Benchmark for GdFeSi (P4/nmm)

Lattice constant a
- calculated, PBEsol: 3.989 Å
- expt.: 4.001 Å (PbFCl type)

Lattice constant c
- calculated, PBEsol: 6.555 Å
- expt.: 6.806 Å (polycrystal, powder X-ray diffraction)
- expt.: 6.798 Å (PbFCl type)

Net moment
- calculated, PBEsol: 2.448 μB/atom
- calculated, r²SCAN+rVV10: 1.803 μB/atom
- calculated, BEEF-vdW: 2.48 μB/atom
- calculated, PBE: 0 μB/atom
- calculated, r2SCAN: 1.797 μB/atom
- expt.: 2.37 μB (saturation moment per atom, PbFCl type)